Within r2SCAN, AlCu3 in Pmmm is found to have a density of electronic states g(E) within roughly 0.2 eV on either side of the Fermi level of 0.273 states/eV per atom, an average v_F of 10.78 10⁵ m/s, a G_VRH of 46.50 GPa, an E_VRH of 126.4 GPa, a Poisson's ratio (Hill) of 0.359 and an isotropic aggregate V_P of 5.327 km/s. Experimentally, AlCu3 (bcc, Im-3m) has a Young's modulus of 81.4 GPa (polycrystal, 873 K).

Within PBEsol, NbCuNi6 in Cmmm (-3% biaxial strain in the (001) plane) is found to have an average volume per atom of 10.9 Å³/atom.

HfTa2TiN2 in Pm was studied in MS1, where its density of electronic states g(E) within roughly 0.2 eV on either side of the Fermi level equals 0.312 states/eV per atom.

Tl2Ga2AlN5 in R3m was studied in HSE06, where its formation energy equals 0.04 eV atom⁻¹.

Within r2SCAN, Ti2VC2N in C2/m (remark: doubtful: the cell and its end members may not have kept one structure) is found to have a mixing energy relative to Ti3C2N and V3C2N in the Immm structure of 13.45 meV/atom.

Within PBEsol, ZnCdC2N4 in R-3m (1 + 1 superlattice) is found to have an average high-frequency dielectric constant of 4.766, an orientationally averaged refractive index in the long-wavelength limit of 2.183 and a linear birefringence (e-ray index minus o-ray index) of 0.798.

Al3BP3As in Pmm2 (+0.5% biaxial strain in the (001) plane) was studied in r2SCAN, where its lattice parameter along the a axis equals 3.726 angstrom, its cell parameter along the b axis equals 7.552 angstrom, its c-axis lattice parameter equals 5.316 angstrom, its mass per unit volume equals 2.882 g/cm³, its nearest-neighbor distance averaged over all atoms equals 2.213 angstrom and its d_min(B–first shell) equals 2.017 angstrom.

stannite Cu2CdGeSe4 in I-42m (-1.2% biaxial strain in the (001) plane) was studied in LDA, where its calculated band gap E_g equals 0.00 eV. In experiments on Cu2CdGeSe4 (I-42m), the optical gap is 1.2 eV (taken as a direct gap, at 300 K, from a Tauc plot of absorption, on a single crystal).

Mg4SSe3 in Pm-3m (-1% uniaxial strain along [001]) was studied in PBEsol (remark: without LO-TO splitting), where its maximum zone-center phonon frequency (no LO-TO splitting) equals 261 cm-1.

Within r2SCAN, TaRh in P4/nmm is found to have an in-plane ρ_0 × λ (⊥ c) of 6.784 10⁻¹⁶ Ω m² and an out-of-plane (c-axis) ρλ product of 15.91 10⁻¹⁶ Ω m².

In2Al2As3P in R3m was studied in PBEsol (remark: without LO-TO splitting), where its maximum zone-center phonon frequency (no LO-TO splitting) equals 364 cm-1.

YSF in P4/nmm was studied in HSE06, where its calculated lowest direct bandgap equals 3.207 eV.